{"formula": "CuSe₂O₅", "sg": "C2/c, no. 15", "case": "+0.75% (010) biaxial strain", "xc": "r²SCAN+D3(BJ)", "remark": "not the ground state", "max. atomic spin moment m_s [Bohr magnetons]": 0.648, "strain energy E_s [meV atom⁻¹]": 0.004, "direction-averaged in-plane stress σ_ip (positive for tension) [GPa]": 0.336, "observed": "unstrained CuSe2O5 (monoclinic, C2/c): ordered moment 0.52 μB (single crystal, for Cu, 6 K, single-crystal neutron diffraction)"}
{"formula": "ordered Ge₀.₅Si₀.₅C", "sg": "P4̄m2, no. 115", "xc": "LDA", "average volume per atom [A^3/atom]": 10.9}
{"formula": "BaSr2Sn3O9", "sg": "P4/mmm", "case": "+0.8% biaxial strain in the (001) plane", "xc": "PBEsol", "remark": "doubtful", "harmonic mean of the directional hole effective masses [mₑ]": 1.073}
{"formula": "Na₂NiSe₂O₆", "sg": "R3̄m, no. 166", "xc": "PBE+U", "formation energy [eV/atom]": -1.55}
{"formula": "ordered Ga₀.₇₅Al₀.₂₅N", "sg": "P4̄3m, no. 215", "case": "+1% [111] uniaxial strain", "xc": "PBEsol", "calculated lowest direct bandgap [eV]": 2.239, "observed": "Ga0.75Al0.25N (alloy, P63mc): band gap 3.95 eV (film, 106 nm, 300 K, spectroscopic ellipsometry)"}
{"formula": "InGaAlP₃", "sg": "Imm2, no. 44", "xc": "PBE", "maximum first-shell bond length around aluminum [Å]": 2.401}
{"formula": "Sc₃InAl₂N₆", "sg": "Cm, no. 8", "case": "(001) plane strained biaxially by +1.5%, remaining dimensions unchanged", "xc": "PBEsol", "remark": "doubtful", "static ε_r": 44.4}
{"formula": "Au4Ag5Sn3", "sg": "P3m1", "case": "on the lattice of Ni4Ag5Sn3", "xc": "PBEsol", "calculated VBM–CBM gap [eV]": 0.00}
{"formula": "ordered Hf₀.₇₅Ti₀.₂₅O₂", "sg": "P4̄3m, no. 215", "xc": "r²SCAN", "average volume per atom [A^3/atom]": 10.6}
{"formula": "Sn₂Pb₅Si", "sg": "R3m, no. 160", "xc": "SCAN", "average volume per atom [A^3/atom]": 36.7}
{"formula": "Cd₂SnGeO₆", "sg": "R3, no. 146", "case": "using the Cu₂SnGeO₆ cell parameters", "xc": "PBEsol", "lowest Γ-point phonon frequency excluding acoustic modes (imaginary reported as negative) [cm⁻¹]": 83.31}
{"formula": "Cd₂Al₃GaS₈", "sg": "C2, no. 5", "case": "+1.5% (010) biaxial strain", "xc": "PBEsol", "m_e* [mₑ]": 0.25}
{"formula": "BaZn2PAs", "sg": "P3m1", "xc": "MACE-MPA-0 (machine-learned potential)", "formation energy [eV/atom]": -0.64}
{"formula": "BaPd₂P₂", "sg": "P4/mmm, no. 123", "xc": "PBE", "average volume per atom [A^3/atom]": 21.0}
{"formula": "HfGeO4", "sg": "I41/a", "case": "+2.25% uniaxial strain along [110]", "xc": "SevenNet-0 (machine-learned potential)", "remark": "without LO-TO splitting", "highest-frequency Γ mode without LO–TO splitting [cm⁻¹]": 723}
{"formula": "LuCl₃", "case": "2D slab", "xc": "PBEsol", "remark": "doubtful", "nearest-neighbor distance averaged over all atoms [Å]": 2.563, "mean distance d_avg of the 6 nearest atoms from the Lu site [Å]": 2.563}